First-principles data

[DFT-LDA] VOF (Pnma), (100) slab, slab thickness = 10.5 Å (remark: doubtful: it includes the strain energy of another functional's geometry): specific surface energy = 1.1 J/m^2
[r²SCAN] NiSe (P6_3/m): unit-cell parameter a = 8.824 Å, c = 3.768 Å, ρ_calc = 5.397 g cm⁻³, mean nearest-neighbour distance = 2.270 Å, separation of the closest pair of atoms = 2.270 Å [expt.: NiSe (phase not stated): density 7.2 g/cm³ (300 K)]
[GGA-PBEsol] Ca8Sr4Ba (C2/m), (100) slab, slab thickness = 6.3 Å: average DOS within approximately ±0.2 eV of the Fermi level = 1.382 states/eV per atom
[GGA-PBEsol] Au4PtY5 (P4/mmm): incompressibility = 101 GPa
[r²SCAN] Ga2Se5 (I4/m), Sn substituting for Ga, 1 in 8: total spin moment per cell = 1 μB, largest single-site spin moment (m_max) = 0.147 μB
[AM05] AuCu2SiS4 (I-42m), neutral Au vacancy, 32-atom cell, from the pure elements (remark: doubtful: it includes the strain energy of another functional's geometry): formation enthalpy = 0.3 eV
[vdW-DF-C09] WTa5As6 (Amm2): calculated band gap = 0.0 eV
[r2SCAN+rVV10] L12 Pt3Cr (Pm-3m), rhenium substituting for chromium (ReCr), 1 out of 8 (remark: doubtful): substitutional energy = 0.9 eV
[GGA-PBEsol] TaTi5N6 (C2/m), neutral helium in an interstitial position (He_i), periodic cell with 36 atoms: average DOS within approximately ±0.4 eV of the Fermi level = 0.410 states/eV per atom
[r²SCAN] ZnSnSSe, cadmium substituting for zinc (CdZn) in a sheet, 1 out of 9 (remark: doubtful): VBM depth below vacuum = 5.9 eV
[r²SCAN] HgZnTe2 (Pna21), (100) surface, 7.7 Å film: electron affinity χ = 3.9 eV
[r²SCAN] AgAlS2 (P3m1), Co substituting for Ag, 25% Co: calculated widest DOS gap near the Fermi level EF = 0.882 eV, calculated highest occupied to lowest unoccupied eigenvalue gap = 0.882 eV [expt.: undoped AgAlS2 (I-42d): band gap 3.13 eV (single crystal, room-temperature gap)]
[r2SCAN+D3(BJ)] CuGeO3 (P21/c): largest single-site spin moment (m_max) = 0.698 μB
[TM] SnGa2In (P4/nmm), (100) slab, slab thickness = 4.9 Å: vacuum work function = 4.3 eV
[GGA-PBEsol] SnRaNa2Se4 (I-42m) (remark: doubtful): hole effective mass (harmonic mean over directions) = 1.028 m_0
[WC] Au4YCa3 (Im-3m), magnesium substituting for calcium (MgCa), 1 out of 12 (remark: doubtful: it includes the strain energy of another functional's geometry): substitutional energy = 0.4 eV
[GGA-PBEsol] Ti4Cr3N7 (I4mm), Pb substituting for Ti (site 2 of 4), 12.5% Pb (remark: not the ground state): average DOS within approximately ±0.4 eV of the Fermi level = 0.565 states/eV per atom, spin polarization ratio near the Fermi energy = 35.71 %, total spin moment per cell = 13.9 μB, largest single-site spin moment (m_max) = 2.079 μB
[HSE] Zn3Hg3Cd2S8 (P-4), magnesium substituting for zinc (MgZn) (site 1 of 2), 1 out of 6: calculated widest DOS gap near the Fermi level EF = 1.812 eV, calculated highest occupied to lowest unoccupied eigenvalue gap = 1.812 eV
[GGA-PBEsol] ZrYPSe (R3m), neutral vacant phosphorus site (VP), 28-atom cell, chemical potentials of the pure elements: formation enthalpy = 4.2 eV
[rev-vdW-DF2] Nb6Si3S3TeSe2 (P31m): ΔEf = -0.6 eV/atom
[HSE] Co8WTa3 (P3m1), neutral vacant tantalum site (VTa) (next to 12 Co, 3 Ta and 1 W), 36-atom cell, chemical potentials of the pure elements (remark: doubtful: it includes the strain energy of another functional's geometry): formation enthalpy = -11.7 eV
[r²SCAN] AlGa3In4Se8 (P-42m), cadmium substituting for indium (CdIn), 1 out of 8: unit-cell parameter a = 8.152 Å, c = 6.253 Å, average bond length at the dopant site (6 nearest neighbors) = 3.110 Å, relative change in mean atomic volume = 0.635 %
[HSEsol] Al4GaAsSb4 (Imm2), (100) slab, slab thickness = 4.3 Å: VBM depth below vacuum = 5.7 eV
[PET-OMat-S+D3(BJ) (machine-learned potential)] MgCd3ZnTe5 (R3m): elastic stiffness c44 = 10.36 GPa, ν (Hill average) = 0.361, speed of sound (longitudinal, polycrystalline) = 3.250 km s⁻¹, polycrystalline shear wave velocity = 1.516 km s⁻¹, θD from the mean sound velocity = 158.4 K
[PET-MAD-S 1.6 (machine-learned potential)] Al2NbTa2 (P4/mbm), (101) slab, slab thickness = 12.4 Å: specific surface energy = 2.7 J/m^2
[r2SCAN+D3(BJ)] Pd5Se (C2/m), (010) slab, slab thickness = 10.8 Å: vacuum work function = 5.0 eV
[r²SCAN] Ta3Ge2 (P4/mbm), (100) slab, slab thickness = 10.2 Å: average DOS within approximately ±0.2 eV of the Fermi level = 0.467 states/eV per atom
[HSE] Sn2AgScSe4 (P2/m), gold substituting for silver (AuAg), 1 out of 4 (remark: doubtful: the cells may differ in a second way, such as a distortion that only some of them made, so their differences needn't come from the stated change): calculated widest DOS gap near the Fermi level EF = 0.854 eV, calculated highest occupied to lowest unoccupied eigenvalue gap = 0.854 eV
[HSE06+D3(BJ)] Zr3Hf2Se7Te3 (Cm), two-dimensional (2D) nanosheet, 1 layer thick (remark: doubtful: it includes the strain energy of another functional's geometry): ΔEf = -1.2 eV/atom
[HSE03] Fe2Se3 (R-3c) (remark: doubtful): calculated band gap = 0.2 eV
[HSE] CoTi2S4 (C2/m), (100) surface, 16.4 Å film: average DOS within approximately ±0.2 eV of the Fermi level = 0.223 states/eV per atom, spin polarization ratio near the Fermi energy = 13.18 %, largest single-site spin moment (m_max) = 1.790 μB
[BEEF-vdW] Sn4Ag2Ni3Pd3 (P2/m), neutral vacant palladium site (VPd) (11-fold site), 24-atom cell, chemical potentials of the pure elements (remark: doubtful: it includes the strain energy of another functional's geometry): formation enthalpy = 0.3 eV